Calculated properties

Formula, Case, measured, Theory, Remark, Result
L21 Ru2NbAl, -, "a = 6.15 Å (295 K, powder X-ray diffraction)", DFT (PBEsol), "it has a gap in HSE06, so may be no metal", cell length a 6.1248 Å
polar orthorhombic (Pca21) Hf0.5Zr0.5O2 with Y on 3.12% of the cation sites and Ta on 3.12% of the cation sites, "stress-free, one quasi-random Hf15Zr15YTaO64 cell", -, DFT-LDA, not checked against measurements, cell length a 5.201 Å; cell length b 5.002 Å; cell length c 5.019 Å
"layered hexagonal GaN alloyed with Lu (16.7% of the cation sublattice), flat layers imposed", "in-plane cell vectors of the wurtzite phase's (0001) plane scaled by -3% biaxial strain, one special quasi-random Ga40Lu8N48 cell", -, r2SCAN+rVV10, not checked against measurements, cell length a 3.167 Å; cell length c 5.822 Å
wurtzite AlN co-doped with Zn (8.33% of cation sites) and Hf (8.33% of cation sites), "(0001) film, ε_xx = ε_yy = -1%, single SQS cell (Al40Zn4Hf4N48)", -, r2SCAN+rVV10, not checked against measurements, cell length a 3.130 Å; cell length c 5.042 Å